Calculated properties

Within r2SCAN meta-GGA, a (11-20) film of Al₄C₂Si (slab thickness of about 7 Å, indexed in the ordered cell, Si atoms nearest the surface replaced with Sn) is found to have an electron affinity χ of 4.01 eV. ordered AlP₀.₈As₀.₂ (R3m, no. 160) was studied in DFT (PBE), where its volume equals 21.4 Å³ per atom. Within AM05, the (112̄0) face of ordered Cd₀.₅Zn₀.₅S (P3m1, no. 156) (8.0 Å thick) (remark: doubtful: it includes the strain energy of another functional's geometry) is found to have a surface energy per unit area of 0.34 J m-2. Within PET-OMat-S (machine-learned potential), the (001) face of scheelite-type RbTcO₄ (I4₁/a, no. 88) (9.8 Å thick) is found to have a surface energy per unit area of 0.12 J m-2. Ba₂TiSnO₆ (P4/mmm, no. 123) was studied in r2SCAN meta-GGA, where its enthalpy of formation equals -2.98 eV per atom. Within DFT (PBEsol), a substitutional Pt impurity at the Ni site in CoNiSi₄ (R3̄m, no. 166) (substituted fraction x = 1/4) is found to have an a-axis lattice constant of 3.804 Å, a lattice constant c of 18.70 Å, a mean dopant-site bond length (CN = 8) of 2.443 Å and a ΔV_atom/V_atom of 2.892 %. Within DFT (PBEsol), a substitutional Sb impurity at the Fe site in a sheet of FeGa₂S₄ (substituted fraction x = 1/4) is found to have a work function of 4.08 eV. Within optB86b-vdW, a sheet of ordered AlTe₀.₅Se₀.₃₇₅S₀.₁₂₅ (remark: doubtful) is found to have an IP of 5.40 eV. Within HSE06 hybrid DFT, the (101̄1) face of rhombohedral Al₄C₃ (R3̄m, no. 166) (14.4 Å thick) is found to have an IP of 4.84 eV. Within HSE06@PBE, the (010) face of demicheleite-(I) (BiSI) (6.2 Å thick) is found to have a theoretical minimum direct energy gap of 2.381 eV. Experiment gives bulk BiSI (Pnma) a smallest direct gap of 1.63 eV (room-temperature photoluminescence peak). The (110) surface of B2 CoTi (Pm-3m) (10.5 Å film) was studied in DFT (PBE), where its electron spin polarization in an energy window around EF equals 26.48 % and its maximum local spin moment equals 0.813 μ_B. ordered AgCuZn₀.₇₅Cd₀.₂₅ (Pmm2, no. 25) was studied in optB88-vdW (remark: doubtful: it includes the strain energy of another functional's geometry), where its enthalpy of formation equals 0.14 eV per atom. The (0001) face of MoPb₂ (P6₂22, no. 180) (5.0 Å thick) was studied in DFT-LDA, where its work function equals 4.12 eV. Within DFT-LDA, ScGe₂SbS₅ (P3m1, no. 156) is found to have a theoretical band gap Eg of 0.78 eV. Within PBE0@PBE, the (101̄0) face of GaN (11.2 Å thick) is found to have an electron affinity χ of 3.55 eV. Experimentally, it has an electron affinity of 4.06 eV ((10-10) face, scanning tunnelling spectroscopy in vacuum). Within DFT (PBEsol), the (010) face of NbWMo₂ (Cmmm, no. 65) (9.0 Å thick) is found to have a surface energy per unit area of 3.08 J m-2.